Simulation summary

compound; space group; system; functional; remark; result; experiment
cubic USi₃; Pm3̄m, no. 221; biaxially strained by +0.5% in the (001) plane; r²SCAN+rVV10; -; volume 16.1 Å³ per atom; unstrained USi3 (Pm-3m): volume 16.44 Å³/atom (diffraction)
fcc Mo; -; -; TPSS; -; "density of states within about 0.2 eV of the Fermi level 1.276 states/eV per atom; mean Fermi velocity 5.431 10⁵ m/s"; -
tetragonal C₃H₉In; P4₂/n, no. 86; pressurized to 1.5 GPa; HSE06+D3(BJ); -; lowest optical phonon at the zone centre (negative if imaginary) -119.9 cm⁻¹; -
trigonal CuCoRhIr; P3m1, no. 156; ferromagnetic alignment; DFT (PBEsol); -; "density of states within about 0.4 eV of the Fermi level 1.064 states/eV per atom; spin polarisation near the Fermi level 3.90 %; largest spin moment on one atom 1.766 μB"; -
Mn2Mo2Cr3Ru; Pmmm; at 9 GPa; DFT-LDA; -; net magnetic moment 0.30 μB per atom; -
triclinic C₁₀H₁₈Br₂N₄S₂Sn; P1̄, no. 2; +2.4% [010] uniaxial strain; rVV10; doubtful: the cells may differ in a second way, such as a distortion that only some of them made, so their differences needn't come from the stated change; energy relative to the unstrained cell -0.011 meV/atom; -
Nb10Pb7; P-31m; -; PET-OMat-S (machine-learned potential); -; bulk modulus 95 GPa; -
trigonal InNiTlF₆; P312, no. 149; -; TPSS; doubtful: it includes the strain energy of another functional's geometry; formation energy -2.10 eV per atom; -